Q: What does DFT-HSE06 give for ZrCo$_2$P$_2$ in P-3m1, #164 (under uniaxial strain of +3% in the [11-20] direction) (remark: without LO-TO splitting)?
A: The top zone-centre optical mode is 426 cm-1.

Q: What does DFT-r2SCAN give for KVOBr$_3$Cl in P1, #1 (-0.75% biaxial strain parallel to (001))?
A: The volume is 26.6 Å³/atom.

Q: What does DFT-HSE06 give for NaLi$_2$Se$_9$ in Imm2, #44?
A: The calculated VBM–CBM gap is 0.00 eV.

Q: What does PET-OMat-S (machine-learned potential) give for Ba2AuSb in Amm2?
A: The softest optical mode frequency at q = 0 (negative if unstable) is 30.83 cm-1.

Task: estimate the PET-MAD-S 1.6+D3(BJ) (machine-learned potential) result for ScSbSeTe$_2$ in C2/m, #12 (remark: without LO-TO splitting).
Answer: top zone-centre optical mode 249 cm-1

When unstrained Ni (Fm-3m) is measured, the ordered moment is 0.62 μB (for Ni, neutron scattering).
Q: What does DFT-PBEsol give for hcp Ni in P6$_3$/mmc, #194 (sheared by +3% between the [1-100] and [11-20] axes)?
A: The density of states within about 0.2 eV of the Fermi energy is 1.981 states/eV per atom, the average band velocity magnitude at E$_F$ is 1.995 10⁵ m/s, the spin polarisation in the vicinity of the Fermi level is -82.86 %, the maximum local spin moment is 0.674 Bohr magnetons, the E$_{strain}$ is 3.163 meV per atom and the stress in shear is 3.148 GPa.

Q: What does LAK give for BaCu$_2$SiS$_3$Se in P1, #1?
A: The calculated direct gap E$_g$,dir is 1.727 eV.

Task: estimate the DFT-r2SCAN result for ZrCo2BSi in I4mm.
Answer: ρ$_{0λ}$ along c 8.952 10⁻¹⁶ Ω m²

Q: What does DFT-r2SCAN give for Sr2PtP in Amm2?
A: The density of states within about 0.2 eV of the Fermi energy is 0.577 states/eV per atom, the average band velocity magnitude at E$_F$ is 2.977 10⁵ m/s, the directionally averaged bare plasma frequency is 2.587 eV and the direction-averaged ρλ is 26.16 10⁻¹⁶ Ω m².

Q: What does MACE-MPA-0+D3(BJ) (machine-learned potential) give for zinc-blende CdSe in F-43m (-1% uniaxial strain along [110])?
A: The E$_{strain}$ is 0.287 meV per atom and the uniaxial stress σ (positive in tension) is -0.318 GPa.

Q: What does WC give for Li$_2$HgBr$_4$ in I-42m, #121 (under 0.5 GPa)?
A: The volume is 26.1 Å³/atom.

Q: What does MACE-MPA-0 (machine-learned potential) give for Ag$_2$Al$_2$Se$_2$TeS in P1, #1?
A: The volume is 25.9 Å³/atom.

In the lab, K0.5Rb0.5Cl (alloy, rock salt, Fm-3m) shows a bulk modulus of 16.9 GPa (300 K, adiabatic, from single-crystal constants, resonance).
Q: What does DFT (LDA) give for RbKCl$_2$ in Fm-3m, #225?
A: The bulk modulus K is 28 GPa.

Q: What does r2SCAN+rVV10 give for RhPt3 in Pmmm?
A: The heat of formation is -0.01 eV atom⁻¹.

Task: estimate the DFT-r2SCAN result for Tl2BaSn2Te4 in C2/m (-3% uniaxial strain along [010]).
Answer: volume 36.6 Å³/atom

Task: estimate the rev-vdW-DF2 result for LiScCuAl in F-43m.
Answer: volume 15.2 Å³/atom

Task: estimate the rMS-RPBEl result for BaSrCo$_2$Ga$_2$Sn$_4$ in Amm2, #38 (remark: doubtful: it includes the strain energy of another functional's geometry).
Answer: heat of formation -0.35 eV atom⁻¹

Task: estimate the DFT-PBEsol result for Rb$_2$Te in P4/nmm, #129.
Answer: heat of formation -0.94 eV atom⁻¹

Task: estimate the DFT-PBEsol result for Mn$_2$Co$_3$Ga in Cmmm, #65.
Answer: heat of formation -0.13 eV atom⁻¹

Q: What does WC give for NaGeP in P3m1, #156?
A: The calculated VBM–CBM gap is 0.50 eV.

Task: estimate the DFT-HSE06 result for Ti$_2$MoAu in Fm-3m, #225.
Answer: bulk modulus K 186 GPa

Task: estimate the WC result for Sr$_2$MgSbAs in Cmc2$_1$, #36.
Answer: volume 31.0 Å³/atom

Q: What does PET-OMAD-S (machine-learned potential) give for Ti$_2$Ru$_3$RhAl$_2$ in P4/mmm, #123 (remark: without LO-TO splitting)?
A: The top zone-centre optical mode is 392 cm-1.

Q: What does DFT-PBEsol give for KSbS$_2$ in P-3m1, #164?
A: The θ$_D$^el is 283.5 K.

Task: estimate the DFT-r2SCAN result for YV2Ge2 in I4/mmm.
Answer: heat of formation -0.62 eV atom⁻¹

Task: estimate the DFT-PBEsol result for Hf$_4$In$_2$CO in P-3m1, #164.
Answer: elastic stiffness coefficient c$_{33}$ 230.0 GPa, elastic stiffness coefficient c$_{44}$ 77.45 GPa, Poisson's ratio (Voigt–Reuss–Hill average) 0.268, longitudinal sound velocity v$_l$ (polycrystalline) 4.529 km/s, polycrystalline transverse sound velocity 2.550 km/s and θ$_D$^el 329.6 K

Task: estimate the PET-OMAD-S (machine-learned potential) result for Ti2NbIr9 in P-3m1.
Answer: volume 14.2 Å³/atom

Q: What does DFT-r2SCAN give for CsRbHgTe in I-4m2, #119?
A: The ε(0) is 12.0.

Q: What does DFT-r2SCAN give for MgSn3O4 in Amm2?
A: The calculated direct gap E$_g$,dir is 2.478 eV.

Task: estimate the DFT-r2SCAN result for OsPd$_5$ in Cmmm, #65.
Answer: volume 14.7 Å³/atom

Q: What does DFT (LDA) give for BeGeN$_2$ in I-42d, #122?
A: The volume is 9.0 Å³/atom.

Task: estimate the DFT-HSE06 result for Hg$_3$ZnSe$_4$ in R3m, #160 (+1% biaxial strain parallel to (11-20)).
Answer: volume 28.1 Å³/atom